Simulation summary

We ran r2SCAN+rVV10 on a free-standing 2D crystal of MnSb2F12 (#2) (2 ML) and found that its average electron effective mass is 0.73 m₀.
When the (100) surface of HfTiGe2Si2 (C2) (8.8 Å film) is calculated with PBE, the work function φ is 4.07 eV.
When a (001)-oriented surface of TiCu2 (#63) (4.4-Å-thick slab) is calculated with PET-OMAD-S (machine-learned potential) (remark: doubtful), the specific surface energy is 1.67 J/m².
We ran HSE06@PBE on a (001)-oriented surface of pyrite-type HAlO2 (9.5-Å-thick slab) and found that its calculated band-gap energy is 6.00 eV.
We ran PBEsol on a (010)-oriented surface of CoFe (#65) (12.0-Å-thick slab) and found that its work function φ is 5.05 eV.
We ran PBE+D3 on a sheet of Sn2S3Se (Pm) (2 layers) and found that its calculated minimum direct band gap is 1.073 eV.
When GaBNSb (#156) is calculated with PBE+D2 (remark: doubtful: it includes the strain energy of another functional's geometry), the heat of formation is 0.07 eV/atom.
We ran PBE on MgZnSi2O6 (#146) and found that its bulk modulus is 184 GPa.
We ran PBE on Au4In3Sn (Pmm2) and found that its unit cell dimension a is 3.817 Å, its b-axis length is 4.309 Å and its lattice parameter c is 10.76 Å.
When Na3BSe3 (#15) is calculated with PET-OMat-S (machine-learned potential), the Hill shear modulus is 10.70 GPa, the E_VRH is 26.12 GPa, the highest Γ-point phonon frequency of the simulation cell is 672.8 cm⁻¹, the Hill-averaged Poisson ratio is 0.221, the longitudinal wave velocity of the polycrystalline aggregate is 3.113 km/s and the shear sound speed (polycrystalline) is 1.863 km/s.
When Cd3Zn3S5Te (#156) is calculated with HSE03, the calculated widest gap in the density of states around EF is 0.950 eV and the calculated E_LUMO − E_HOMO is 0.950 eV.
We ran PBEsol on Ta2NbW3C5 (#1) and found that its average distance d_avg from Ta to the 5 nearest atoms is 2.180 Å.
When a (001)-oriented surface of CaMoO4 (#88) (8.3-Å-thick slab) is calculated with PET-OMat-S (machine-learned potential), the specific surface energy is 0.38 J/m².
When BiSbTe3 (#160) is calculated with PBE+D3(BJ), the unit cell dimension a is 4.330 Å, the lattice parameter c is 30.04 Å, the ρ_calc is 7.287 g/cm^3, the average nearest-neighbor distance ⟨dNN⟩ is 3.064 Å and the mean interlayer distance is 10.01 Å.
When a neutral Sb-on-In antisite (next to 1 P and 3 Sb) in In4P2AsSb (R3m) (32-atom cell) is calculated with r2SCAN, the average outward breathing displacement of the defect's nearest neighbours is 0.127 Å and the maximum change in position of a host atom is 0.195 Å.
When Al substituting for Mg in MgZnCl4 (P-4m2) (1 in 4) is calculated with SevenNet-0+D3(BJ) (machine-learned potential), the substitution energy E_sub is 0.68 eV.
We ran HSE06@PBE on BiSb3SeTe5 (Cm) and found that its calculated E_LUMO − E_HOMO is 0.038 eV.
We ran LDA on In4Sb3P (#215) and found that its energy relative to the composition-weighted average of InP and InSb in their F-43m forms is 31.81 meV atom⁻¹.
We ran rSCAN on a free-standing 2D crystal of BN (#187) (thickness 1 layer) and found that its calculated minimum direct band gap is 5.308 eV. When BN (hexagonal layered, P63/mmc) is measured, the smallest direct gap is 6.36 eV (film, 300 K, photocurrent excitation spectroscopy).
When a free-standing 2D crystal of In4Te3S is calculated with PBEsol (remark: doubtful), the IP is 5.15 eV.
When a (100)-oriented surface of CrSnO4 (#65) (13.0-Å-thick slab) is calculated with PET-OMat-S (machine-learned potential), the specific surface energy is 0.96 J/m².
We ran MACE-MPA-0 (machine-learned potential) on InAlS2O (#5) and found that its shear sound speed (polycrystalline) is 2.328 km/s and its θD^el is 300.7 K.
When Ru5Rh (#25) is calculated with optB88-vdW, the density of states within about 0.4 eV of the Fermi energy is 0.941 states/eV per atom.
We ran PBE+D3(BJ) on a free-standing 2D crystal of H4MgCdO4 (#12) (2 ML) and found that its cleaving energy is 0.57 J/m².
When ZrGeO4 (#31) is calculated with r2SCAN, the unit cell dimension a is 3.096 Å, the b-axis length is 9.332 Å and the lattice parameter c is 4.614 Å.
We ran HSE06@PBE on a free-standing 2D crystal of WMoS2Te2 (#8) (2 ML) and found that its IP is 5.15 eV.
We ran SevenNet-0 (machine-learned potential) on ScInGa2O6 (#8) and found that its volume per atom is 12.5 A^3/atom.
We ran PBE on the (10-10) surface of Ga3Al3As2PSb3 (P31m) (6.3 Å film) and found that its conduction band minimum below the vacuum level is 4.62 eV.
We ran PBEsol on the (100) surface of GeSi2C2Sn (I-4m2) (6.9 Å film) and found that its density of states within about 0.2 eV of the Fermi energy is 0.225 states/eV per atom.
When a free-standing 2D crystal of Pt2SSe3 (#6) (thickness 1 layer) is calculated with rev-vdW-DF2 (remark: doubtful), the conduction band minimum below the vacuum level is 4.80 eV.
When a neutral As vacancy in Al6As2PSb3 (P31m) (36-atom cell, from the pure elements) is calculated with SevenNet-0 (machine-learned potential), the E_form is 2.59 eV.
When a (11-20)-oriented surface of InN (9.0-Å-thick slab) is calculated with PBE, the specific surface energy is 1.27 J/m².